Task: estimate the PET-OMAD-S (machine-learned potential) result for Zn2CdS2Se (space group Cmc21).
Answer: enthalpy of formation -0.7 eV/atom

Q: What does r²SCAN give for PbSnSSe (space group No. 10) (-1% uniaxial strain parallel to [100]) (remark: without LO-TO splitting)?
A: The top zone-centre optical mode is 204 cm^-1.

Task: estimate the GGA-PBEsol result for TaCu (space group No. 63).
Answer: density of states N(E) averaged over approximately E_F ± 0.2 eV 0.682 states/eV per atom, mean magnitude of the group velocity on the Fermi surface 4.026 10⁵ m/s, isotropic shear modulus μ (Hill approximation) 59.05 GPa, modulus of elasticity (Hill average) 160.7 GPa, intraband plasma frequency ω_p (isotropic average) 5.034 eV and ρ × λ (directional average) 9.398 10⁻¹⁶ Ω m²

Q: What does r²SCAN give for Ba2CN2BrCl (space group Cm) (remark: doubtful)?
A: The hole effective mass (harmonic mean over directions) is 7.126 m₀.

Q: What does GGA-PBEsol give for MgLa2Zn (space group Fm-3m)?
A: The length of lattice vector a is 7.581 Å, the crystallographic density D_x is 5.602 g/cc and the average distance from each atom to its closest neighbor is 3.283 Å.

Q: What does r²SCAN give for Al3BiSb2O6 (space group C2/m)?
A: The cell volume per atom is 13 A^3/atom.

Task: estimate the HSE result for CsMgCuSe2 (space group No. 67).
Answer: theoretical direct band gap 3.382 eV

Q: What does MACE-MPA-0 (machine-learned potential) give for V2AuCu (space group No. 123)?
A: The enthalpy of formation is 0.1 eV/atom.

Q: What does r²SCAN give for FrTl2NbS4 (space group No. 121) (+1.6% uniaxial strain parallel to [110])?
A: The average transverse strain is -0.767 %.

Task: estimate the HSE06+BSE result for Ba3As2O8 (space group R-3m) (on the lattice of Ba3Ta2O8).
Answer: lowest direct exciton binding energy 1.047 eV and 589 nm refractive index with excitonic contributions included 1.882

Q: What does HSE give for Zr2MoAu (space group No. 225) (keeping the Ti2MoAu lattice)?
A: The density of states N(E) averaged over approximately E_F ± 0.2 eV is 0.583 states/eV per atom and the mean magnitude of the group velocity on the Fermi surface is 5.234 10⁵ m/s.

Task: estimate the optB88-vdW result for Cu2SiS3 (space group Imm2).
Answer: enthalpy of formation -0.6 eV/atom

Q: What does r²SCAN give for Rb4ClBr3 (space group No. 221) (-1.2% uniaxial strain parallel to [110])?
A: The strain energy per atom is 0.245 meV atom⁻¹ and the σ_uniaxial (tensile > 0) is -0.163 GPa.

Q: What does optPBE-vdW give for L10 NiFe (space group No. 123)?
A: The magnetic moment per atom is 1.6 Bohr magnetons per atom.
Experimentally, Fe0.5Ni0.5 (alloy, Fm-3m) has a saturation moment per atom of 1.69 μB (experimental value quoted from Swartzendruber et al.).

Q: What does r²SCAN give for Li5NI2 (space group Immm)?
A: The lattice thermal conductivity at 300 K, averaged over x, y and z is 2.115 W/m·K and the Tr(κ_L)/3 at 300 K with zero isotopic mass variance is 2.126 W/m·K.

Task: estimate the HSE result for TaW2MoCo2 (space group No. 42).
Answer: cell volume per atom 14 A^3/atom